First-principles data

Calculations on AlB2N2P (#119) with PET-MAD-S 1.6 (machine-learned potential) yield a V/N of 9.4 A^3/atom.
With PBE+SOC, we obtain for rhombohedral Sb (#166) (at a pressure of 1 GPa) a V/N of 31.2 A^3/atom. As measured, Sb (R-3m) at ambient pressure has a volume of 30.14 Å³/atom (diffraction).
Calculations on the rubidium nitride RbN3 (#123) with DFT-LDA yield a calculated bandgap of 3.60 eV.
Calculations on HfSiC2 (P3m1) (-1.6% biaxial strain in the (0001) plane) with DFT (PBEsol) yield a lattice parameter along the a axis of 3.311 Å, a cell length c of 5.410 Å, a D_calc of 7.456 g/cm^3, an average nearest-neighbor distance of 1.940 Å, a minimum distance from C to its nearest neighbors of 1.854 Å and a longest C–neighbour distance in the first coordination sphere of 2.236 Å.